First-principles data

tetragonal ditantalum silicide (I4/mcm, no. 140), biaxially strained by +2.4% in the (110) plane
functional: r2SCAN meta-GGA
volume: 17 Å³ per atom

orthorhombic LiNCO (Cmcm, no. 63)
functional: r2SCAN meta-GGA
volume: 11 Å³ per atom

orthorhombic Ge7C (Amm2, no. 38), biaxially strained by +1.6% in the (001) plane
functional: PET-MAD-S 1.6 (machine-learned potential)
volume: 20 Å³ per atom

tetragonal indium niobate (I-4m2, no. 119)
functional: optB86b-vdW
volume: 14 Å³ per atom
expt.: InNbO4 (P2/c): volume 11.96 Å³/atom (diffraction)

tetragonal Zr2Ge (I4/mcm, no. 140)
functional: HISS
volume: 20 Å³ per atom

tetragonal Ca2SSe (P4/mmm, no. 123), biaxially strained by +1.5% in the (001) plane
functional: PET-OMat-S+D3(BJ) (machine-learned potential)
volume: 25 Å³ per atom

tetragonal SrNbNO2 (I4cm, no. 108), +0.5% [110] uniaxial strain
functional: r2SCAN+rVV10
volume: 13 Å³ per atom

trigonal CsIrS2 (P-3m1, no. 164)
functional: DFT-LDA
volume: 21 Å³ per atom

Pd3CuSn2 (P4/mmm)
functional: HSE06 hybrid DFT
volume: 17 Å³ per atom

hexagonal dizirconium silicide (P-62m, no. 189)
functional: r2SCAN meta-GGA
volume: 20 Å³ per atom
expt.: Zr2Si (I4/mcm): volume 19.39 Å³/atom (diffraction)

Si3GeO8 (P-4)
functional: PET-OMAD-S+D3(BJ) (machine-learned potential)
volume: 15 Å³ per atom

monoclinic CsRbCu4V2S8 (Pm, no. 6)
functional: PET-OMAD-S+D3(BJ) (machine-learned potential)
volume: 21 Å³ per atom

monoclinic Cu2HgIn2Se4S (Cm, no. 8)
functional: HSE06 hybrid DFT
volume: 25 Å³ per atom

orthorhombic La2Pt4ZnAg3 (C222, no. 21), biaxially strained by +2% in the (100) plane
functional: HSE06 hybrid DFT
volume: 21 Å³ per atom

tetragonal LaTaN2Te (P4mm, no. 99)
functional: vdW-DF-cx
volume: 20 Å³ per atom

rhombohedral CaLa2SiO6 (R-3, no. 148)
functional: LAK
volume: 13 Å³ per atom

orthorhombic HfScCoNi (Amm2, no. 38)
functional: r2SCAN meta-GGA
volume: 16 Å³ per atom

SnGeSi8C2 (Cm)
functional: DFT (PBEsol)
volume: 18 Å³ per atom

8H-zinc sulphide
functional: r2SCAN+D4
volume: 19 Å³ per atom
expt.: volume 19.71 Å³/atom (8-layer polytype, diffraction)

YVO4 (I41/amd)
functional: DFT-LDA
volume: 13 Å³ per atom
expt.: volume 13.28 Å³/atom (diffraction)

tetragonal SrNiC (P4_2/mmc, no. 131)
functional: HSE06 hybrid DFT
volume: 18 Å³ per atom

tetragonal BaGa3Al (I4mm, no. 107)
functional: r2SCAN meta-GGA
volume: 23 Å³ per atom

K2MgGeTe4 (I-42m)
functional: vdW-DF2
volume: 36 Å³ per atom

GaNbO4 (I-4), -1% uniaxial strain along [110]
functional: WC
volume: 24 Å³ per atom
expt.: unstrained GaNbO4 (C2): volume 12.59 Å³/atom (diffraction)